HSE06 gives stannite-type copper cadmium tin selenide (-1.2% (100) biaxial strain) a theoretical smallest direct gap of 0.694 eV, an energy relative to the unstrained cell of 1.497 meV/atom and a mean in-plane stress, positive in tension of -0.784 GPa. Measurements on unstrained Cu2CdSnSe4 (tetragonal, I-42m) find a band gap of 0.89 eV.
r2SCAN predicts that K2NiF4-type rubidium tetrafluorozincate has a theoretical smallest direct gap of 6.372 eV.
AK13 gives Sc2InGaN4 (space group Amm2) (-3.6% uniaxial strain along [100], other dimensions held) a theoretical smallest direct gap of 2.757 eV.
HSE06 predicts that KNa2VO4 (space group #121) (under an applied pressure of 2.5 GPa) has a theoretical smallest direct gap of 5.696 eV.
PBEsol gives HgZn2SeTe2 (space group #44) a theoretical smallest direct gap of 0.329 eV.
TASK gives GaAl2P2Sb (space group I-4m2) (at 1 GPa) a theoretical smallest direct gap of 1.729 eV.
HSE06 gives tantalum nitride (TaN) (space group #109) (ε_biax = +2.4% in the (001) plane, all other strains zero) a theoretical smallest direct gap of 1.238 eV.
r²SCAN+D4 gives 3R beta-CuCNS (space group R3m) (+2% uniaxial strain along [11-20]) a theoretical smallest direct gap of 2.781 eV. Experiment gives CuCNS (rhombohedral beta-CuCNS, R3m) a smallest direct gap of 3.84 eV (film, UV-vis absorption).